Computed values

| Crystal | Space group | System | Theory | Result | experimental value |
|---|---|---|---|---|---|
| PbH$_{2}$CdO$_{2}$Cl$_{2}$ | P3m1 | - | revM06 | V/N 16.8 Å3/atom | - |
| GaAsO4 | F-43m | - | PET-OMAD-S (machine-learned potential) | Hill-averaged shear modulus G$_{H}$ 19.33 GPa; E$_{VRH}$ 54.45 GPa; elastic tensor component C$_{11}$ 111.6 GPa; elastic tensor component C$_{12}$ 92.77 GPa; elastic tensor component C$_{44}$ 31.18 GPa; VRH Poisson's ratio 0.408 | - |
| FrBiN₂ | Fd3̄m | - | r²SCAN | volumetric mass density 6.985 g/cm3; average nearest-neighbor distance 2.544 Å; a 9.564 Å; average Bi-site bond length (4 nearest neighbors) 2.071 Å | - |
| silica (SiO$_{2}$) | C222$_{1}$ | +3% [001] uniaxial strain | BKS (force field) | V/N 15.4 Å3/atom | unstrained SiO2 (C2221): volume 15.08 Å³/atom (diffraction) |
| Sn4TiS4Se6 | P3m1 | +0.75% biaxial strain in the (0001) plane | rVV10 | minimum optical phonon frequency ω$_{min}$ at the Γ point (imaginary modes negative) -64.06 cm^-1 | - |
| Ti$_{2}$Al | Immm | - | PET-OMAD-S (machine-learned potential) | V/N 16.3 Å3/atom | - |
| Cd$_{2}$ZnF$_{6}$ | P-3m1 | - | PBEsol | Hill-averaged shear modulus G$_{H}$ 23.98 GPa; E$_{VRH}$ 67.08 GPa; elastic tensor component C$_{11}$ 126.7 GPa; elastic tensor component C$_{12}$ 90.40 GPa; elastic tensor component C$_{13}$ 96.82 GPa | - |
| BaSrSn$_{2}$N$_{4}$ | I-4 | - | PBEsol+D3(BJ)-ATM | enthalpy of formation -0.53 eV/atom | - |
| Au₂HgSnTe₄ | I4̄2m | - | r²SCAN | enthalpy of formation -0.12 eV/atom | - |
| Ba$_{2}$Mg$_{3}$O$_{5}$ | Immm | - | r²SCAN | enthalpy of formation -2.74 eV/atom | - |
| ScPt$_{2}$Zn$_{3}$ | P6/mmm | (0001) biaxial strain, ε = +0.5% | HSE06 | minimum optical phonon frequency ω$_{min}$ at the Γ point (imaginary modes negative) 43.25 cm^-1 | - |
| HfZrTiTe$_{6}$ | P312 | - | r²SCAN | calculated bandgap energy 0.00 eV | - |
| Sc$_{2}$Co$_{4}$BCSi$_{2}$ | Amm2 | - | BEEF-vdW | density of states within about 0.4 eV of the Fermi energy 0.528 states/eV per atom; alloy formation enthalpy from the I4mm parent compounds ScCo$_{2}$BSi and ScCo$_{2}$CSi -4.837 meV/atom | - |
| Nb$_{3}$MoRu$_{2}$ | Cmmm | - | HSE06 | density of states within about 0.2 eV of the Fermi energy 0.404 states/eV per atom; Hill-averaged shear modulus G$_{H}$ 115.5 GPa; E$_{VRH}$ 301.4 GPa; VRH Poisson's ratio 0.304; polycrystalline longitudinal elastic wave velocity v$_{l}$ 6.378 km s⁻¹; polycrystalline transverse sound velocity 3.382 km s⁻¹ | - |
| Na2Hg2TeSe | C2/m | - | r²SCAN | direction-averaged hole mass m$_{h}$ (harmonic mean) 0.462 m₀; frequency of the highest optical mode at Γ in the computed cell 221.5 cm^-1; alloy formation enthalpy from the C2/m parent compounds NaHgSe and NaHgTe 4.761 meV/atom | - |
| Sr2Rh3Al | R-3m | - | LAK | density of states within about 0.2 eV of the Fermi energy 0.399 states/eV per atom | - |